Task: estimate the PET-OMAD-S (machine-learned potential) result for Ta$_2$NbW$_3$ [Cmmm, no. 65] (-2% (001) biaxial strain).
Answer: energy relative to the unstrained cell 12.46 meV/atom and mean in-plane stress, positive in tension -6.330 GPa

Task: estimate the r²SCAN+D4 result for alpha-mercuric iodide.
Answer: hole mass (harmonic mean over directions) 0.504 m_e
Measurements on HgI2 (phase not stated) find a hole mass of 1.55 m_e (along c, polaron mass, at 5 K or lower, cyclotron resonance).

Q: What does GFN1-xTB (tight binding) give for Ir$_7$Ni [C2/m, no. 12] (under biaxial strain of +2.4% in the (100) plane, other dimensions fixed)?
A: The energy relative to the unstrained cell is 23.63 meV/atom and the mean in-plane stress, positive in tension is 8.751 GPa.

Task: estimate the r²SCAN+rVV10 result for ordered PtS$_{0.5}$Se$_{1.5}$ [P2/m, no. 10] (remark: doubtful: it includes the strain energy of another functional's geometry).
Answer: energy relative to the P21/m order 1.464 meV/atom

Task: estimate the MACE-MPA-0+D3(BJ) (machine-learned potential) result for BiSbCl$_3$I$_3$ [P3, no. 143] (remark: without LO-TO splitting).
Answer: highest zone-center phonon frequency 231 cm⁻¹

Q: What does WC give for Cs$_4$BiNbCl$_{12}$ [R$\bar{3}$m, no. 166]?
A: The formation energy is -1.91 eV per atom.

Task: estimate the DFT (r2SCAN) result for γ-TiCu [P4/nmm, no. 129] (15 GPa).
Answer: computed band gap 0.00 eV

Task: estimate the MACE-MPA-0 (machine-learned potential) result for AgInCr$_4$Se$_8$ [F$\bar{4}$3m, no. 216] (-2.25% (111) biaxial strain).
Answer: energy relative to the unstrained cell 7.610 meV/atom and mean in-plane stress, positive in tension -2.406 GPa

Task: estimate the TASK result for ordered Hf$_{0.25}$Zr$_{0.75}$S$_2$ [P$\bar{4}$3m, no. 215].
Answer: computed smallest direct gap 1.869 eV

Q: What does PET-OMAD-S (machine-learned potential) give for Ir$_2$Cu [I4/mcm, no. 140] (-2% (001) biaxial strain)?
A: The energy relative to the unstrained cell is 13.20 meV/atom and the mean in-plane stress, positive in tension is -7.974 GPa.

Task: estimate the PET-OMat-S (machine-learned potential) result for ordered Hf$_{0.75}$Zr$_{0.25}$N [I4/mmm, no. 139] (-1.2% (110) biaxial strain).
Answer: energy relative to the unstrained cell 4.958 meV/atom and mean in-plane stress, positive in tension -5.731 GPa

Q: What does DFT (LDA) give for HgSiN$_2$ [P$\bar{6}$m2, no. 187]?
A: The density of states at the Fermi level is 0.458 states/eV per atom and the mean Fermi velocity is 4.110 10⁵ m/s.

Task: estimate the DFT-PBE result for Ga$_6$P$_5$As [Pmm2, no. 25] (+1.6% (100) biaxial strain).
Answer: volume 21.8 Å³ per atom

Q: What does DFT-PBE give for Ba$_2$TiSnO$_6$ [Amm2, no. 38] (remark: doubtful)?
A: The hole mass (harmonic mean over directions) is 1.143 m_e.

Q: What does DFT-PBE give for Mg$_2$TiSnO$_6$ [R3, no. 146] (remark: doubtful: it includes the strain energy of another functional's geometry)?
A: The formation energy is -2.47 eV per atom.

Task: estimate the DFT (LDA) result for CdGaAlSe$_4$ [I$\bar{4}$, no. 82].
Answer: elastic Debye temperature 239.7 K

Q: What does DFT-PBE give for MoReS2Se2 [P-6m2] (+1% biaxial strain in the (0001) plane, other dimensions held)?
A: The density of states within about 0.2 eV of the Fermi level is 0.560 states/eV per atom.

Task: estimate the PW91 result for a sheet of GeTe.
Answer: computed band gap 1.01 eV

Task: estimate the optB88-vdW result for wurtzite ZnS [P63mc] (started as wurtzite) (remark: doubtful: it includes the strain energy of another functional's geometry).
Answer: energy relative to the P63mc (form 1) structure 5.54 meV/atom

Task: estimate the DFT-PBE result for breathing pyrochlore CuInCr$_4$S$_8$.
Answer: largest spin moment on one atom 2.705 μB
Experimentally, it has an ordered moment of 2.54 μB (A-site ordered spinel (breathing pyrochlore), for Cr, 2 K, powder neutron diffraction).

Q: What does DFT-PBE give for ordered In$_{0.8}$Al$_{0.2}$P [Imm2, no. 44] (-1.6% (100) biaxial strain)?
A: The mean electron effective mass is 0.08 electron masses.

Task: estimate the DFT-PBEsol result for HfW3Mo2N6 [P-3m1] (-1% biaxial strain in the (0001) plane).
Answer: lattice constant a 2.826 Å, lattice constant c 17.32 Å, density 13.94 g/cm³, mean distance to the nearest neighbour 2.167 Å, shortest distance from Hf to its first shell of neighbours 2.251 Å and longest distance from Hf to its first shell of neighbours 2.251 Å

Task: estimate the GW (G₀W₀@PBE) result for zinc blende silicon carbide (+1.5% (001) biaxial strain).
Answer: computed smallest direct gap 5.522 eV
In experiments on unstrained SiC (3C, F-43m), the smallest direct gap is 5.8 eV (X5v-X1c critical point transition, assigned with band calculation, reflectivity).

Q: What does GFN1-xTB (tight binding) give for titanium nitride (10 GPa)?
A: The volume is 8.8 Å³ per atom.
In the lab, TiN (Fm-3m) at ambient pressure shows a volume of 9.51 Å³/atom (diffraction).

Task: estimate the GW (G₀W₀@LDA) result for rock salt sodium fluoride [Fm$\bar{3}$m, no. 225].
Answer: computed band gap 10.73 eV
As measured, it has a band gap of 11.5 eV (approximate).

Q: What does DFT (LDA) give for Cu$_4$In$_3$GaO$_8$ [P2/m, no. 10] (+1% axial strain in the [100] direction) (remark: doubtful: the gap is so narrow that the bands may be inverted)?
A: The hole mass (harmonic mean over directions) is 1.426 m_e.

Task: estimate the DFT-PBE result for TaWCO [P3m1].
Answer: formation energy -0.50 eV per atom

Task: estimate the LAK result for Ni$_4$Ti$_3$Al [Im$\bar{3}$m, no. 229].
Answer: density of states within about 0.2 eV of the Fermi level 1.096 states/eV per atom

Q: What does PET-OMAD-S (machine-learned potential) give for SrHfCu8Ge2 [Cmmm] (-1.6% biaxial strain in the (010) plane)?
A: The energy relative to the unstrained cell is 4.885 meV/atom and the mean in-plane stress, positive in tension is -3.496 GPa.

Q: What does DFT-PBEsol give for ScBa2NbO6 [P4/mmm]?
A: The volume is 13.8 Å³ per atom.

Q: What does SevenNet-0 (machine-learned potential) give for FeCo$_2$Pd [P4mm, no. 99]?
A: The formation energy is 0.06 eV per atom.

Task: estimate the r²SCAN+rVV10 result for AlGaN2 [P3m1] (-3% biaxial strain in the (11-20) plane, other dimensions held).
Answer: lowest optical phonon at the zone centre (negative if imaginary) 185.7 cm⁻¹